DFT results

Formula, Symmetry, System, Method, Remark, Result, measured
Ba4AgAuO6, Cmcm, at 20 gigapascals, r²SCAN, -, volume 15 Å³ per atom, -
SiP, R3m, -, LDA, -, shear modulus (Hill average) 31.52 GPa; Young's modulus (Hill average) 76.15 GPa; elastic constant C11 177.7 GPa; elastic constant C12 44.49 GPa; elastic constant C13 16.52 GPa; elastic constant C33 28.33 GPa, -
InAl4P2As3, Imm2, -, r²SCAN, -, computed smallest direct gap 1.331 eV, -
SnReSe4, P2/m, -, rev-vdW-DF2, -, density 7.404 g/cm³; mean distance to the nearest neighbour 2.556 Å; lattice constant a 5.575 Å; lattice constant b 3.622 Å; lattice constant c 6.903 Å; β of the conventional cell 92.96 °, -
BaSiTe3, C2/m, -, HSE, -, density 4.974 g/cm³; mean distance to the nearest neighbour 2.699 Å; lattice constant a 12.55 Å; lattice constant b 10.20 Å; lattice constant c 5.738 Å; β of the conventional cell 94.58 °, -
Ag3Mn3VSe8, R-3m, -, PET-OMat-S (machine-learned potential), -, lowest optical phonon at the zone centre (negative if imaginary) 28.96 cm⁻¹, -
Sc7Ni2Te2, Imm2, -3% uniaxial deformation along [100], r²SCAN, -, "density of states within about 0.4 eV of the Fermi level 0.809 states/eV per atom; energy relative to the unstrained cell 6.573 meV/atom; uniaxial stress, positive in tension -3.373 GPa", -
Ag7Al, I4/mmm, -, GFN1-xTB (tight binding), -, shear modulus (Hill average) 22.64 GPa; Young's modulus (Hill average) 63.13 GPa; elastic constant C11 116.1 GPa; elastic constant C12 90.85 GPa; elastic constant C13 89.57 GPa; elastic constant C33 123.0 GPa, -
ordered Zr1.5Ti0.5CPb, P3m1, -, GGA-PBEsol, -, lowest optical phonon at the zone centre (negative if imaginary) 44.18 cm⁻¹, -
La4AgZn2Al, C2, -, WC, doubtful: it includes the strain energy of another functional's geometry, energy relative to the R-3m order 0.698 meV/atom, -
AuCl3, P2_1/c, under biaxial strain of +1% in the (001) plane, r2SCAN+D3(BJ), doubtful, hole mass (harmonic mean over directions) 2.416 m_e, -
PbZrS3, Pm-3m, -, SCAN+rVV10, -, volume 25 Å³ per atom, PbZrS3 (Pnma): volume 23.63 Å³/atom (diffraction)
ZrNi4Zn2Ge, P4/mmm, -, HSE, without LO-TO splitting, highest zone-center phonon 249 cm⁻¹, -
NiPtAl12, P-1, -, optB86b-vdW, -, density of states within about 0.4 eV of the Fermi level 0.360 states/eV per atom, -
NbAu, P4/mmm, -, HSE, -, volume 17 Å³ per atom, -
VClBr3, Pmn2_1, at 2 gigapascals, OFR2, -, magnetic moment 0.2 μB per atom, -